Calculated properties

ordered InSb₀.₇₅As₀.₂₅ in P-43m; QSGW; Eg^dir (QSGW) 0.29 eV
Mg2SeS in P-4m2; QSGW; Eg^dir (QSGW) 5.59 eV
AgZn3GaS5 in P1; QSGW; Eg^dir (QSGW) 3.68 eV
inverse perovskite SnSr₃O; QSGW; Eg^dir (QSGW) 0.37 eV
chalcopyrite silver indium ditelluride; QSGW; Eg^dir (QSGW) 1.34 eV; vs lab value: smallest direct gap = 1.12 eV (300 K, absorption)
Cd₄OS₃ in Pmn2₁; QSGW; Eg^dir (QSGW) 2.64 eV
C-type scandium(III) oxide; QSGW; Eg^dir (QSGW) 7.87 eV; vs lab value: band gap = 5.7 eV
ordered Mg₀.₅Hg₀.₂₅Zn₀.₂₅S in I-42m; QSGW; Eg^dir (QSGW) 3.90 eV
gallium monophosphide; QSGW; Eg^dir (QSGW) 3.07 eV; vs lab value: smallest direct gap = 2.74 eV (gap at the Γ point)
InZnGeAs₃ in Cm; QSGW; Eg^dir (QSGW) 0.47 eV
Zn₂TeO₅ in C2/c; QSGW; Eg^dir (QSGW) 5.37 eV
Zn3Ta2O8 in C2/c; QSGW; Eg^dir (QSGW) 7.18 eV; vs lab value: band gap = 4.5 eV (powder, UV-Vis diffuse reflectance)
ordered Mg₀.₇₅Zn₀.₂₅Te in P-43m; QSGW; Eg^dir (QSGW) 3.89 eV
WY₆O₁₂ in R-3; QSGW; Eg^dir (QSGW) 6.29 eV
cubic BaSnO3 in Pm-3m; QSGW; Eg^dir (QSGW) 4.76 eV; vs lab value: smallest direct gap = 3.57 eV (cubic perovskite, single crystal, 300 K, STEM-EELS)
IrNaSe₂ in P-3m1; QSGW; Eg^dir (QSGW) 2.12 eV